Co$_{4}$PtSi$_{5}$ (cobalt platinum silicide) (No. 83)
functional: DFT-HSE06
remark: doubtful
energy of formation: -0.2 eV per atom

MgSiB$_{4}$ (No. 191)
functional: DFT-PBEsol
energy of formation: 0.1 eV per atom

Ru-Mo compound RuMo$_{3}$ (No. 11)
functional: DFT-r2SCAN
energy of formation: 0.2 eV per atom

Hf$_{2}$InN (hafnium indium nitride) (No. 160)
functional: PET-OMAD-S (machine-learned potential)
energy of formation: -1.1 eV per atom

Ta-Bi compound Ta$_{3}$Bi$_{4}$ (No. 139)
functional: MACE-MPA-0 (machine-learned potential)
energy of formation: 0.2 eV per atom

La$_{2}$Sc$_{2}$In$_{2}$O (lanthanum scandium indium oxide) (No. 139)
functional: DFT-PBEsol
energy of formation: -1.2 eV per atom

Co2Ga2Sn (P-3m1)
functional: RPA@r²SCAN
remark: doubtful: it includes the strain energy of another functional's geometry
energy of formation: -0.1 eV per atom

gold chromium sulfide (AuCrS₂) (No. 13)
functional: PET-OMat-S (machine-learned potential)
remark: not the ground state
energy of formation: -0.5 eV per atom

LuYO4 (Cm)
functional: DFT-r2SCAN
energy of formation: -3.3 eV per atom

BeZnPb$_{2}$As$_{4}$ (beryllium zinc lead arsenide) (No. 40)
functional: MS1
remark: doubtful: it includes the strain energy of another functional's geometry
energy of formation: 0.0 eV per atom

PdCu$_{6}$Ge (palladium copper germanide) (No. 187)
functional: DFT-r2SCAN
energy of formation: -0.1 eV per atom

SrCu$_{2}$GeSb$_{2}$ (No. 164)
functional: DFT-r2SCAN
energy of formation: -0.2 eV per atom

Pt-Cu compound Pt$_{7}$Cu (No. 225)
functional: DFT-PBEsol
energy of formation: -0.1 eV per atom

Y-Ta-Pb compound YTaPb (No. 129)
functional: DFT-PBEsol
energy of formation: -0.2 eV per atom

MgSnB$_{4}$ (magnesium tin boride) (No. 191)
functional: DFT-HSE06
remark: doubtful: it includes the strain energy of another functional's geometry
energy of formation: 0.3 eV per atom

Ta-Ir-Co compound Ta$_{2}$Ir$_{5}$Co (No. 38)
functional: PET-OMat-S (machine-learned potential)
energy of formation: -0.6 eV per atom

Ti-Ni-In compound TiNi$_{2}$In (No. 123)
functional: DFT-PBEsol
energy of formation: -0.4 eV per atom
experiment: TiNi2In (Fm-3m): formation enthalpy -114 kJ/mol (by high-temperature direct reaction calorimetry)

Ni$_{7}$Ge$_{2}$Si$_{2}$ (No. 156)
functional: DFT-PBEsol
energy of formation: -0.4 eV per atom

Zr2Al3 (Cmcm)
functional: DFT-PBEsol
energy of formation: -0.5 eV per atom
experiment: Zr2Al3 (orthorhombic Zr2Al3 type (oF40), Fdd2): formation enthalpy -298 kJ/mol (298 K, solution calorimetry in liquid Al)

Ga$_{4}$Al$_{2}$AsSb$_{5}$ (No. 5)
functional: rSCAN
remark: doubtful: it includes the strain energy of another functional's geometry
energy of formation: -0.3 eV per atom

Rb2TeAt6 (I4/m)
functional: DFT-HSE06
energy of formation: -1.1 eV per atom

SiI$_{3}$At (No. 31)
functional: rev-vdW-DF2
energy of formation: -0.6 eV per atom

SrPdBi2O6 (R3)
functional: rSCAN
energy of formation: -1.4 eV per atom

NaIn$_{2}$LaP$_{2}$ (sodium indium lanthanum phosphide) (No. 164)
functional: DFT-r2SCAN
energy of formation: -0.4 eV per atom

Cs-K-Mg-Pb compound CsKMgPb (No. 40)
functional: DFT-r2SCAN
energy of formation: -0.2 eV per atom

MgBeHg$_{4}$Se$_{6}$ (magnesium beryllium mercury selenide) (No. 156)
functional: DFT-r2SCAN
energy of formation: -0.5 eV per atom

Ag$_{2}$ZnSiS$_{2}$Te$_{2}$ (No. 8)
functional: PET-MAD-S 1.6 (machine-learned potential)
energy of formation: -0.4 eV per atom

V$_{2}$MoGe$_{2}$ (vanadium molybdenum germanide) (No. 127)
functional: AM05
energy of formation: -0.2 eV per atom

Ir-Pd compound Ir$_{5}$Pd (No. 164)
functional: MACE-MPA-0 (machine-learned potential)
energy of formation: 0.0 eV per atom

ordered MgSn$_{0.5}$Ge$_{0.5}$P$_{2}$ (No. 82)
functional: WC
energy of formation: -0.3 eV per atom

VGe (vanadium germanide) (No. 198)
functional: DFT-HSE06
energy of formation: -0.3 eV per atom

ordered Sc$_{0.4}$In$_{0.4}$Ga$_{0.2}$N (No. 160)
functional: AM05
remark: doubtful: it includes the strain energy of another functional's geometry
energy of formation: -0.7 eV per atom